With BEEF-vdW, with its ensemble's spread, we obtain for La5Ge3 (space group P63/mcm, no. 193) a formation energy per atom of -0.69 eV atom⁻¹. Calculations on Ti5Ge3 (space group P63/mcm, no. 193) with HSE06 hybrid DFT yield a formation energy per atom of -0.76 eV atom⁻¹. In the lab, it shows a formation enthalpy of -558 kJ/mol (give or take 0.052, by the third law with an estimated entropy, at 298 K, by Knudsen effusion mass spectrometry). Calculations on Sc5Si3 (space group P63/mcm, no. 193) with revTPSS yield a formation energy per atom of -0.85 eV atom⁻¹. In experiments on it, the formation enthalpy is -719.1 kJ/mol, or -0.9316 eV/atom (solute-solvent drop calorimetry at 1473 K). Calculations on kagome Fe3Sn2 with RPBE yield a formation energy per atom of 0.03 eV atom⁻¹.